Simulation summary

With HSE06, we obtain for Pb4S2SeTe [Pm] a theoretical band gap of 0.98 eV.
Calculations on AlB3N3P [Cm] (-0.5% strain applied along the [001] axis) with LDA yield a longest distance from N to its first shell of neighbours of 1.617 Å and a mean transverse strain of 0.076 %.
With r2SCAN, we obtain for NbTi [Pmm2] a density of states within about 0.2 eV of the Fermi level of 1.239 states/eV per atom.
With MACE-MPA-0 (machine-learned potential), we obtain for C4GeSi4Sn [Imm2] (-1% biaxial strain parallel to (001)) a volume of 12.9 Å³/atom.
Calculations on Nb3Sb4Ta [Pmm2] with PBE yield a theoretical band gap of 0.00 eV.
With PBEsol, we obtain for HfO6Sc2Sr [Imm2] (4 GPa) a mean electron mass of 1.30 m_e.
Calculations on NiAs-type MoN [P63/mmc] with PBE yield a density of states within about 0.2 eV of the Fermi level of 0.466 states/eV per atom and a mean Fermi velocity of 7.078 10⁵ m/s.
Calculations on alpha-H2Mg [P42/mnm] with PBEsol (remark: without LO-TO splitting) yield a top optical phonon of 1472 cm-1.
Calculations on O6Pb2RuTi [P4/mmm] with SevenNet-0 (machine-learned potential) yield a bulk modulus of 169 GPa.
With PBE, we obtain for AlAs a lattice constant a of 5.729 Å, a density of 3.599 g/cm³, a mean distance to the nearest neighbour of 2.481 Å, a shortest distance from Al to its first shell of neighbours of 2.481 Å and a longest distance from Al to its first shell of neighbours of 2.481 Å. In the lab, it shows a = 5.64 Å (zincblende (B3)) and a density of 3.76 g/cm³ (zincblende, calculated from lattice parameter).
Calculations on GeS2Sn [P4mm] with rev-vdW-DF2 yield a volume of 23.2 Å³/atom.
With PBEsol, we obtain for BaPbHf2O6 [Pmm2] (+2.4% uniaxial strain along [001], other dimensions held) (remark: without LO-TO splitting) a top optical phonon of 730 cm-1.
Calculations on Bi2Cl2Cu2NSb [R3m] (1.5 GPa) with rVV10 yield a lattice constant a of 3.471 Å, a lattice constant c of 48.21 Å, a density of 7.446 g/cm³, a mean distance to the nearest neighbour of 2.508 Å and a mean distance from the Sb site to its 3 nearest neighbours of 2.704 Å.
With PET-OMat-S (machine-learned potential), we obtain for AlCu2Sb [Pmn21] (+3% axial strain along [001] at fixed cross-section) an energy relative to the unstrained cell of 7.013 meV/atom and a uniaxial stress, positive in tension of 4.194 GPa.
With LDA, we obtain for Al2NP [P3m1] a density of states within about 0.4 eV of the Fermi level of 0.178 states/eV per atom.
With PBEsol, we obtain for NNaO2 [Imm2] a volume of 13.3 Å³/atom. As measured, NNaO2 (Imm2) has a volume of 13.92 Å³/atom (diffraction).
Calculations on C2GeMn6Sn [P4/mmm] with PET-OMat-S (machine-learned potential) yield a lowest optical phonon at the zone centre (negative if imaginary) of 97.87 cm⁻¹.
Calculations on Ge3Si5 [Cm] (+3% axial strain along [100] at fixed cross-section) with LDA yield an energy relative to the unstrained cell of 10.19 meV/atom and a uniaxial stress, positive in tension of 5.168 GPa.
With PBE+U, we obtain for CrO4PRb [Pna21] a volume of 16.3 Å³/atom.
Calculations on AgBr2Na [P4/mmm] with GW (G0W0 from PBEsol) yield a theoretical band gap of 2.26 eV.
Calculations on Cu3Mg3P4 [P-43m] with LDA yield a density of states within about 0.2 eV of the Fermi level of 0.488 states/eV per atom.
With r2SCAN+rVV10, we obtain for CSi [P63/mmc] (8 GPa) (remark: without LO-TO splitting) a top optical phonon of 1069 cm-1. When CSi (3-layer polytype, F-43m) at ambient pressure is measured, the highest zone-centre phonon is 795 cm⁻¹ (Raman).
Calculations on NdO5PbV2 [P4/mmm] with PET-OMat-S (machine-learned potential) yield a lowest optical phonon at the zone centre (negative if imaginary) of -146.2 cm⁻¹.
Calculations on GeO7Sc2Si [Cm] with PBEsol yield an energy of formation of -2.93 eV/atom.
Calculations on Bi3Se4 [R-3m] with PBE+D3(BJ) yield a volume of 28.3 Å³/atom. Experimentally, it has a volume of 29.67 Å³/atom (diffraction).
Calculations on Cl2In [Pnna] with PBEsol yield a volume of 30.6 Å³/atom.
With GFN1-xTB (tight binding), we obtain for GeSiSn2 [Pmm2] (+2% biaxial strain parallel to (001)) a lowest optical phonon at the zone centre (negative if imaginary) of 19.78 cm⁻¹.
With MACE-MPA-0+D3(BJ) (machine-learned potential), we obtain for ZrSiO4 [P4/nbm] a volume of 10.0 Å³/atom. In the lab, ZrSiO4 (I41/amd) shows a volume of 10.88 Å³/atom (diffraction).
With HSE06@PBE, we obtain for K2AgSbF6 [Fm-3m] a theoretical smallest direct gap of 4.251 eV.
Calculations on InO3Sc [P63/mmc] (+1.5% biaxial strain parallel to (0001)) with PBEsol yield a mean electron mass of 0.29 m_e.
With optB88-vdW, we obtain for Al2HfO6Sr [R32] a mean electron mass of 0.68 m_e.
With revPBE, we obtain for Al2Au3GaS6 [Cm] an energy of formation of -0.40 eV/atom.